## Ag3Au3Sn2 (space group Pm)
MACE-MPA-0 (machine-learned potential) results
shear modulus (VRH average): 12.36 GPa
Young's modulus (Voigt–Reuss–Hill average): 35.16 GPa
Hill-averaged Poisson ratio: 0.422
aggregate compressional wave velocity VP: 2.737 km/s
transverse acoustic velocity vT in polycrystalline form: 1.006 km/s
ΘD (elastic): 126.2 K

## PbSnO2 (space group P4mm)
DFT-LDA results
shear modulus (VRH average): 22.69 GPa
Young's modulus (Voigt–Reuss–Hill average): 57.97 GPa
elastic constant C11: 95.66 GPa
elastic constant C12: 84.01 GPa
elastic constant C13: 23.19 GPa

## K2TaBiO6 (space group P4/mmm)
MACE-MPA-0 (machine-learned potential) results
shear modulus (VRH average): 80.12 GPa
Young's modulus (Voigt–Reuss–Hill average): 193.7 GPa
elastic constant C11: 270.4 GPa
elastic constant C12: 42.02 GPa
elastic constant C13: 29.42 GPa
elastic constant C33: 255.7 GPa

## w-BN
vdW-DF-cx results
shear modulus (VRH average): 383.2 GPa
Young's modulus (Voigt–Reuss–Hill average): 860.3 GPa
relative energy E_rel (reference: P6̄m2 structure): -97.49 meV per atom
Hill-averaged Poisson ratio: 0.122
empirically estimated Vickers hardness: 57.87 GPa
experiment: Knoop hardness 34 GPa (wurtzite (w-BN)); BN (cubic, F-43m): Poisson's ratio 0.12; BN (hexagonal, P63/mmc): Young's modulus 85.91 GPa (ceramic, 296 K, hot-pressed, anisotropic, parallel direction); BN (zincblende, F-43m): shear modulus 399 GPa (single crystal, Brillouin scattering)

## TiPtSi (titanium platinum silicide) (space group F4̄3m, No. 216)
r2SCAN meta-GGA results
shear modulus (VRH average): 77.53 GPa
Young's modulus (Voigt–Reuss–Hill average): 203.3 GPa
elastic constant C11: 250.3 GPa
elastic constant C12: 144.1 GPa
elastic constant C44: 99.92 GPa

## AsGa₃N₂Sb₂ (space group Cm, No. 8)
MACE-MPA-0 (machine-learned potential) results
shear modulus (VRH average): 10.04 GPa
Young's modulus (Voigt–Reuss–Hill average): 27.60 GPa
Hill-averaged Poisson ratio: 0.375
aggregate compressional wave velocity VP: 2.942 km/s
transverse acoustic velocity vT in polycrystalline form: 1.316 km/s
ΘD (elastic): 163.1 K

## GdGa2AlO6 (space group R3)
MACE-MPA-0 (machine-learned potential) results
shear modulus (VRH average): 71.87 GPa
Young's modulus (Voigt–Reuss–Hill average): 187.9 GPa
elastic constant C11: 309.8 GPa
elastic constant C12: 145.2 GPa
elastic constant C13: 87.16 GPa
elastic constant C33: 235.8 GPa

## zinc blende Sn₀.₅Ge₀.₅
DFT (PBEsol) results
shear modulus (VRH average): 30.85 GPa
Young's modulus (Voigt–Reuss–Hill average): 77.40 GPa
elastic constant C11: 82.01 GPa
elastic constant C12: 37.79 GPa
elastic constant C44: 38.56 GPa

## stannite Cu₂GeS₄Zn (space group I4̄2m, No. 121)
PET-MAD-S 1.6 (machine-learned potential) results
shear modulus (VRH average): 32.62 GPa
Young's modulus (Voigt–Reuss–Hill average): 85.63 GPa
elastic constant C11: 100.8 GPa
elastic constant C12: 64.80 GPa
elastic constant C13: 62.50 GPa
elastic constant C33: 104.2 GPa

## BaFe₂PbO₆ (barium iron lead oxide) (space group P4/mmm, No. 123)
MACE-MPA-0 (machine-learned potential) results
shear modulus (VRH average): 62.77 GPa
Young's modulus (Voigt–Reuss–Hill average): 165.6 GPa
elastic constant C11: 204.4 GPa
elastic constant C12: 121.2 GPa
elastic constant C13: 123.0 GPa
elastic constant C33: 233.1 GPa

## Cu₂ScAlO₄ (copper scandium aluminum oxide) (space group P3̄m1, No. 164)
MACE-MPA-0 (machine-learned potential) results
shear modulus (VRH average): 49.47 GPa
Young's modulus (Voigt–Reuss–Hill average): 132.3 GPa
elastic constant C11: 196.4 GPa
elastic constant C12: 74.97 GPa
elastic constant C13: 87.51 GPa
elastic constant C33: 387.3 GPa

## ordered Al₀.₂₅In₀.₇₅N (space group Pm3̄m, No. 221)
DFT (PBEsol) results
shear modulus (VRH average): 117.7 GPa
Young's modulus (Voigt–Reuss–Hill average): 293.5 GPa
elastic constant C11: 308.1 GPa
elastic constant C12: 136.4 GPa
elastic constant C44: 145.3 GPa